Computed values

[DFT-r2SCAN] TaSb2BiO10 (Cm, monoclinic), 8 GPa: atomic volume = 12.9 Å³/atom
[DD-r2SCANH] Li2BeSnSe4 (I-4, tetragonal), 1.5 GPa: calculated minimum direct band gap = 3.331 eV
[MS2] Y3Sc3RhPbSi (P-6, hexagonal), (0001) plane strained biaxially by -1.2% (remark: doubtful: the average over energy may be far from the value at the Fermi level itself, and can even change the other way): electronic density of states near the Fermi level (within about 0.2 eV) = 1.014 states/eV per atom
[DFT-r2SCAN] MgScSi6 (P4/mmm, tetragonal): electronic density of states near the Fermi level (within about 0.2 eV) = 0.335 states/eV per atom
[N12] V3CAs (Cmcm): heat of formation = -0.66 eV per atom
[MACE-MPA-0 (machine-learned potential)] ordered TaNiGe0.5Si0.5 (Pmc2_1, orthorhombic): lowest Γ-point phonon frequency excluding acoustic modes (imaginary reported as negative) = 57.24 1/cm
[DFT (LDA)] C12H10AgN12 (P-1, triclinic) (remark: doubtful: the cells may be in different spin or electronic states, so their differences needn't come from the stated change): calculated energy band gap = 0.00 eV
[DFT-r2SCAN] ordered Hf0.25Ti0.75O2 (Cm, monoclinic), (001) plane strained biaxially by +1%: calculated energy band gap = 2.69 eV
[DFT-PBEsol] Nb4V2Mo3 (P-3m1, trigonal), (0001) plane strained biaxially by -1% (remark: doubtful): strain energy = 2.164 meV atom⁻¹
[DFT-HSE06] Ba4BiO6 (R-3c, rhombohedral) (remark: without LO-TO splitting): highest Γ-point phonon frequency = 464 1/cm
[DFT-PBEsol] CeNiAs2 (P4/nmm): calculated energy band gap = 0.00 eV
[DFT-HSE06] ordered Ba0.5Ca1.5SnSb2 (C2, monoclinic), 2 GPa: electronic density of states near the Fermi level (within about 0.2 eV) = 0.263 states/eV per atom
[DFT (LDA)] Ag6BiPO8 (R3, rhombohedral) (remark: doubtful: it includes the strain energy of another functional's geometry): heat of formation = -0.81 eV per atom
[PBEsol+SOC] FeMn (Pm-3m, cubic) (remark: doubtful: the result may owe much to the strain of another method's geometry): net magnetic moment μ = 1.64 μB per atom
[r2SCAN+SOC] TiCoCuIr (F-43m, cubic) (remark: doubtful): net magnetic moment μ = 0.34 μB per atom
[DFT-r2SCAN] Sr2Co2O5 (P4/mmm, tetragonal): heat of formation = -2.04 eV per atom
[DFT-PBEsol] CaC2 (I4/mmm, tetragonal), (001) plane strained biaxially by +4.5%: atomic volume = 16.8 Å³/atom; vs measured: unstrained CaC2 (P-1): volume 16.32 Å³/atom (diffraction)
[PET-OMat-S (machine-learned potential)] Tl4CdHgSi2Te8 (P-42m): heat of formation = -0.26 eV per atom
[DFT-PBEsol] VMnIrNi (Pmmm) (remark: doubtful): orbital magnetic moment of the most magnetic element = 0.011 μ_B, Voigt–Reuss–Hill shear modulus = 148.2 GPa, isotropic Young's modulus in the Voigt–Reuss–Hill (VRH) scheme = 369.2 GPa, Hill-averaged Poisson ratio = 0.245, polycrystalline longitudinal sound velocity = 5.968 km/s, polycrystalline shear wave velocity = 3.466 km/s
[DFT-r2SCAN] ordered InAs0.4Sb0.6 (Immm, orthorhombic): crystal density = 6.919 g/cm^3, average nearest-neighbor distance ⟨d_NN⟩ = 2.904 Å, length of lattice vector a = 4.149 Å, b-axis length = 5.936 Å, c-axis length = 21.23 Å, mean As-site bond distance (CN = 6) = 2.895 Å
[DFT-r2SCAN] Ta3W (Immm), +1.8% shear strain between [100] and [010]: average nearest-neighbor distance ⟨d_NN⟩ = 2.772 Å, shortest W–neighbor distance in the first coordination shell = 2.761 Å, longest center-to-vertex distance in the W coordination polyhedron = 2.853 Å
[PET-OMat-S (machine-learned potential)] CaLa2Ag6 (P6/mmm): lowest Γ-point phonon frequency excluding acoustic modes (imaginary reported as negative) = 59.01 1/cm
[DFT-HSE06] SbSO (I4/mmm, tetragonal) (remark: doubtful): calculated energy band gap = 0.35 eV
[DFT-HSE06] LiLa2NbO6 (P21/c): heat of formation = -3.17 eV per atom